Simulation summary

vdW-DF2 predicts that tetragonal diiron boride has a magnetic moment per atom of 1.26 μB per atom. When Fe2B (I4/mcm) is measured, the saturation moment per atom is 1.27 μB (0 K, absolute saturation).
HSEsol predicts that hcp yttrium has a magnetic moment per atom of 0.69 μB per atom.
r²SCAN+rVV10 predicts that D022 Pd3Ta in I4/mmm has a magnetic moment per atom of 0.00 μB per atom.
DFT (PBE) gives hexagonal dinickel phosphide a magnetic moment per atom of 0.00 μB per atom.
r²SCAN+D3 gives hexagonal FeGe in P6/mmm (remark: in its own antiferromagnetic order) a magnetic moment per atom of 0.00 μB per atom. Experiment gives FeGe (B20, P213) a saturation moment per atom of 0.5 μB (bulk, field-saturated helimagnet).
vdW-DF3-opt2 gives pyrochlore ytterbium titanate a magnetic moment per atom of 0.18 μB per atom.
B3LYP gives hexagonal tantalum disilicide a magnetic moment per atom of 0.00 μB per atom.
r²SCAN+D4 gives braunite (Mn7SiO12) a magnetic moment per atom of 1.45 μB per atom.
optB88-vdW gives rock-salt manganese(II) oxide (remark: in its own antiferromagnetic order) a magnetic moment per atom of 0.00 μB per atom.
optB86b-vdW gives TmPt2 in Fd-3m (remark: 4f moments left out) a magnetic moment per atom of 0.00 μB per atom.
BEEF-vdW predicts that MoBr3 (molybdenum tribromide) in Pmmn (remark: in its own antiferromagnetic order) has a magnetic moment per atom of 0.00 μB per atom.
BEEF-vdW predicts that CuAs2O4 (copper(II) metaarsenite) in P42/mbc (remark: in its own antiferromagnetic order) has a magnetic moment per atom of 0.00 μB per atom. Experiment gives it a saturation moment per atom of 0.15 μB (tetragonal trippkeite (schafarzikite type), 1.85 K, SQUID magnetization).
vdW-DF3-opt2 gives marcasite-type FeSe2 in Pnnm a magnetic moment per atom of 0.00 μB per atom.
DFT (PBEsol) gives MgCu2-type V2Zr a magnetic moment per atom of 0.00 μB per atom.
BLYP gives C14 Os2Y a magnetic moment per atom of 0.00 μB per atom.
AM05 predicts that skutterudite Os4LaSb12 has a magnetic moment per atom of 0.00 μB per atom.